| compound | symmetry | functional | formation enthalpy [eV/atom] | experimental value |
|---|---|---|---|---|
| beta-GaN | - | DFT-HSE06 | -0.55 | GaN (P63mc): formation enthalpy -100 kJ/mol |
| Pb7Sn8MoTe16 | Fmm2 | r²SCAN+rVV10 | -0.30 | - |